With r2SCAN, we obtain for a 2D sheet of ZrTiSe4 (in-plane strain: +1.6%, biaxial) (remark: without LO-TO splitting) a maximum zone-center phonon frequency (no LO-TO splitting) of 276 cm^-1.
With PBEsol, we obtain for KTaO3 (Pm-3m) (-1.2% biaxial strain in the (001) plane) (remark: without LO-TO splitting) a maximum zone-center phonon frequency (no LO-TO splitting) of 578 cm^-1. Measurements on unstrained KTaO3 (Pm-3m) find a highest zone-centre phonon of 543 cm⁻¹ (powder, 300 K, infrared reflectivity).
With optB88-vdW, we obtain for ZnPbS2 (P4mm) (remark: without LO-TO splitting) a maximum zone-center phonon frequency (no LO-TO splitting) of 247 cm^-1.
With PET-OMat-S (machine-learned potential), we obtain for Mn3Pd3AsP2 (P-6) (remark: without LO-TO splitting) a maximum zone-center phonon frequency (no LO-TO splitting) of 319 cm^-1.
Calculations on Na3PaF8 (I4/mmm) (uniaxial [001] strain of -1.2%) with PBEsol (remark: without LO-TO splitting) yield a maximum zone-center phonon frequency (no LO-TO splitting) of 535 cm^-1.
With PBEsol, we obtain for Nb2C (P-3m1) (remark: without LO-TO splitting) a maximum zone-center phonon frequency (no LO-TO splitting) of 633 cm^-1.
Calculations on ZrTe2 (P-3m1) (+1.5% biaxial strain in the (0001) plane) with optB88-vdW (remark: without LO-TO splitting) yield a maximum zone-center phonon frequency (no LO-TO splitting) of 203 cm^-1.
With r2SCAN, we obtain for ScAl3C3 (P63/mmc) (remark: without LO-TO splitting) a maximum zone-center phonon frequency (no LO-TO splitting) of 837 cm^-1.